Task: estimate the PBEsol result for oxygen incorporated on the nitrogen sublattice (next to 1 In, 3 Sc and 2 Y) in monoclinic In1 N4 Sc2 Y1 (P2/m, No. 10) (12.5% O substitution).
Answer: theoretical width of the largest electronic gap close to E_F 0.879 eV and theoretical energy of the lowest unoccupied state relative to the highest occupied state 0.000 eV

Task: estimate the RPBE result for a neutral titanium-site vacancy (6-fold site) in tetragonal BST50 (P4mm, No. 99) (30 atoms per supercell) (remark: doubtful: the moment doesn't fit the electron count, so bands are partly filled on this k-mesh).
Answer: total magnetization of the cell 3.875 μB and largest atomic spin magnetic moment 0.531 μB

Task: estimate the r2SCAN result for CuRu3 (Pm-3m) (remark: doubtful: it includes the strain energy of another functional's geometry).
Answer: heat of formation 0.34 eV atom⁻¹

Q: What does optB88-vdW give for an atomically thin sheet of trigonal As1 I1 Ir1 (P3m1, No. 156) (4-layer)?
A: The cleavage energy E_cl is 0.58 J/m^2.

Q: What does HSE06@PBE give for an atomically thin sheet of trigonal Ga1 In1 Se2 (P3̄m1, No. 164) (number of layers: 1)?
A: The theoretical bandgap is 2.35 eV.

Q: What does PBE+D3(BJ) give for an atomically thin sheet of rhombohedral Hg1 Se1 Sn1 Te1 (R3m, No. 160) (number of layers: 1)?
A: The cleavage energy E_cl is 0.34 J/m^2.

Task: estimate the PBEsol result for germanium incorporated on the arsenic sublattice in ilmenite-type lithium metaarsenate (1 out of 8).
Answer: total magnetization of the cell 0.991 μB and largest atomic spin magnetic moment 0.096 μB

Task: estimate the PBE+D3(BJ) result for trigonal Ge1 S1 Se1 (P3m1, No. 156).
Answer: bulk modulus B 40 GPa

Task: estimate the PET-MAD-S 1.6 (machine-learned potential) result for hexagonal Ag1 As1 Ba1(112̄0) (P6₃/mmc, No. 194) (slab thickness = 6.8 Å).
Answer: γ_surf 0.81 J/m^2

In experiments on InTe (P63/mmc), the band gap is 2.1 eV (film, 1 layer, scanning tunnelling spectroscopy).
Task: estimate the HSE06@PBE result for an atomically thin sheet of hexagonal indium monotelluride (P6̄m2, No. 187) (number of layers: 1).
Answer: theoretical minimum vertical band gap 2.266 eV

Task: estimate the PBEsol result for B1 hafnium mononitride(110) (slab thickness = 6.4 Å).
Answer: γ_surf 3.08 J/m^2

Task: estimate the PBEsol result for the (11-20) surface of Al2CTe (R3m) (5.4 Å film).
Answer: γ_surf 0.81 J/m^2

Task: estimate the r2SCAN result for germanium incorporated on the aluminum sublattice (site 2 of 4) in monoclinic Al2 Ga1 N3 (Cm, No. 8) (1 out of 8) (remark: doubtful: it includes the strain energy of another functional's geometry).
Answer: substitution energy E_sub 5.25 eV

Task: estimate the HSE06 result for the (11-20) surface of SnSi3 (P3m1) (6.1 Å film, hydrogen-capped).
Answer: IP 5.54 eV

Q: What does PBE give for a neutral magnesium-site vacancy in perovskite MgCNi₃ (35 atoms per supercell) (remark: doubtful)?
A: The mean density of states in a window of roughly ±0.4 eV centred on E_F is 0.723 states/eV per atom, the spin polarization ratio near the Fermi energy is -3.39 % and the total magnetization of the cell is 2.003 μB.

Task: estimate the r2SCAN result for tin incorporated on the antimony sublattice in cubic Al4 As3 Sb1 (P4̄3m, No. 215) (1 out of 4) (remark: doubtful).
Answer: substitution energy E_sub 1.76 eV

Task: estimate the vdW-DF-C09 result for Cl substituting for O (site 2 of 2) in SrTiO3 (P4/mbm) (1 in 18) (remark: doubtful: it includes the strain energy of another functional's geometry).
Answer: substitution energy E_sub 3.68 eV

Task: estimate the HSE06@PBE result for monoclinic Ge1 Si2(100) (C2/m, No. 12) (H-terminated 5.9 Å slab).
Answer: theoretical minimum vertical band gap 2.167 eV

Task: estimate the PET-OMAD-S (machine-learned potential) result for triclinic Rh2 Sb1 Se8 (P1̄, No. 2).
Answer: heat of formation -0.28 eV atom⁻¹

Task: estimate the PBEsol result for gallium incorporated on the mercury sublattice (next to 3 Se and 1 Te) in monoclinic Hg5 S1 Se2 Te2 (Cm, No. 8) (1 out of 15).
Answer: length of lattice vector a 7.637 Å, unit-cell edge length b 4.401 Å, unit-cell parameter c 18.06 Å, average nearest-neighbor distance at the 4-coordinate dopant site 2.534 Å and relative variation of the volume per atom -0.747 %

Q: What does PBEsol give for tetragonal Co1 Fe2 Mn1(110) (P4/mmm, No. 123) (slab thickness = 5.9 Å)?
A: The DOS at E_F is 1.218 states/eV per atom, the spin polarization ratio near the Fermi energy is 15.55 % and the largest atomic spin magnetic moment is 2.904 μB.

Q: What does HSE06+D3(BJ) give for orthorhombic Ag2 F5 Li3 (Immm, No. 71)?
A: The theoretical bandgap is 2.61 eV.

Task: estimate the PBEsol result for an atomically thin sheet of Cl4 Hf1 N4 Sn2 Zr1.
Answer: electron affinity (EA) 5.62 eV

Q: What does PBE give for Heusler TiAlRu₂ (Fm3̄m, No. 225) (remark: doubtful)?
A: The mean density of states in a window of roughly ±0.4 eV centred on E_F is 0.734 states/eV per atom.

Task: estimate the MACE-MPA-0 (machine-learned potential) result for the (11-20) surface of CoNiAl (P3m1) (5.2 Å film).
Answer: γ_surf 1.81 J/m^2

Task: estimate the MACE-MPA-0 (machine-learned potential) result for ilmenite CdSnO3 (R-3).
Answer: volume 13.5 Å³ per atom

Q: What does r²SCAN+D4 give for a sheet of BiSbTe3 (R3m) (2 layers) (remark: doubtful)?
A: The IP is 5.04 eV.

When GaN (P63mc) is measured, the electron affinity is 4.1 eV.
Q: What does r2SCAN give for zinc blende gallium(III) nitride(110) (F4̄3m, No. 216) (slab thickness = 8.1 Å)?
A: The electron affinity (EA) is 4.01 eV.

Q: What does PBE+D3 give for a neutral sulfur-on-selenium antisite defect (site 2 of 2) in monoclinic Cd6 S3 Se2 Te1 (Cm, No. 8) (36-atom cell, chemical potentials of the pure elements) (remark: doubtful: it includes the strain energy of another functional's geometry)?
A: The E_f is -0.35 eV.

Q: What does HSE06 give for a neutral tin-site vacancy in tetragonal Ge1 O4 Sn1 (P4̄2₁m, No. 113) (24 atoms per supercell) (remark: doubtful)?
A: The theoretical width of the largest electronic gap close to E_F is 0.967 eV.

Q: What does PBEsol give for a neutral As vacancy (site 4 of 6) in Ga5BAs6 (P3m1) (48-atom cell) (remark: doubtful: the moment doesn't fit the electron count, so bands are partly filled on this k-mesh)?
A: The total magnetization of the cell is 0.556 μB and the largest atomic spin magnetic moment is 0.106 μB.

Q: What does PBE give for triclinic Hf1 N2 Zr1 (P1̄, No. 2)?
A: The mean density of states in a window of roughly ±0.4 eV centred on E_F is 0.326 states/eV per atom.